At the rev-vdW-DF2 level, Sb3Te4 (R-3m, no. 166) shows a volume of 32.2 Å³/atom. According to PBEsol, Ge2NiPd2W (P-4m2, no. 115) has a volume of 14.6 Å³/atom. According to r2SCAN+rVV10, Al4Co2Cu (I4/mmm, no. 139) has a volume of 13.2 Å³/atom. At the PET-OMAD-S (machine-learned potential) level, Al2Li2S3Se (P1, no. 1) (P1-type order, 58% pairs of dissimilar atoms) shows a volume of 20.1 Å³/atom. According to PET-OMAD-S (machine-learned potential), Au3Pd7 (C2/m) has a volume of 15.2 Å³/atom. At the r²SCAN level, Al4As3Na4P (P1, no. 1) shows a volume of 22.9 Å³/atom. According to PET-OMAD-S (machine-learned potential), N2NbTa (Cm, no. 8) has a volume of 12.8 Å³/atom. At the PET-OMat-S (machine-learned potential) level, WCoPt2 (P4/mmm) (remark: not the ground state) shows a volume of 14.4 Å³/atom. In the lab, unstrained SZn (8-layer polytype, P63mc) shows a volume of 19.71 Å³/atom (diffraction). According to r²SCAN, NaCl-type SZn (under biaxial strain of -2.4% in the (001) plane) has a volume of 15.8 Å³/atom. At the CHGNet 0.3.0 (machine-learned potential) level, Al2Fe4Ni (R-3m, no. 166) (at p = 2 GPa) shows a volume of 11.6 Å³/atom. According to LDA, MnSe4TeZn4 (I-4, no. 82) has a volume of 22.8 Å³/atom. At the HSE06 level, NbPd6Cu (Amm2) (+1% biaxial strain in the (010) plane) shows a volume of 15.0 Å³/atom. At the BEEF-vdW level, PdPtTa6 (Pm-3, no. 200) (+0.8% uniaxial deformation along [111]) shows a volume of 17.6 Å³/atom. According to r2SCAN+rVV10, Mo2Se8SnZr (P2/m, no. 10) (at p = 1 GPa) has a volume of 22.6 Å³/atom. Experimentally, unstrained Ti (P63/mmc) has a volume of 17.64 Å³/atom (diffraction). At the MEAM (force field) level, Ti (R-3m, no. 166) (+1.6% uniaxial deformation along [1-100]) shows a volume of 17.7 Å³/atom. At the PBEsol level, BrCoO6Rb (P312, no. 149) shows a volume of 14.3 Å³/atom. At the HSE06 level, N2Sc3Y3Zn2 (R-3m, no. 166) shows a volume of 19.3 Å³/atom. Experiment gives H2MnO2 (P-3m1) a volume of 8.20 Å³/atom (300 K, diffraction). According to rev-vdW-DF2, H2MnO2 (C2/m, no. 12) has a volume of 8.8 Å³/atom. At the PET-OMAD-S (machine-learned potential) level, CaLaAuCd (F-43m) shows a volume of 26.1 Å³/atom. According to r²SCAN, AsLu4Te3 (Cmmm, no. 65) (at p = 1.5 GPa) has a volume of 25.9 Å³/atom. According to PET-MAD-S 1.6+D3(BJ) (machine-learned potential), PtS8Ti3 (R-3m, no. 166) (at p = 3 GPa) has a volume of 18.2 Å³/atom. At the PBEsol level, Sr2RuMnO6 (P4/mcc) (remark: doubtful) shows a volume of 11.3 Å³/atom. As measured, unstrained Bi2O2Se (I4/mmm) has a volume of 18.49 Å³/atom (diffraction). At the HSE06 level, Bi2O2Se (I4/mmm, no. 139) (-2.4% uniaxial deformation along [100]) shows a volume of 18.2 Å³/atom. At the MACE-MPA-0 (machine-learned potential) level, Br2LiO4Sb3 (Amm2, no. 38) (under biaxial strain of +1% in the (100) plane) shows a volume of 18.6 Å³/atom.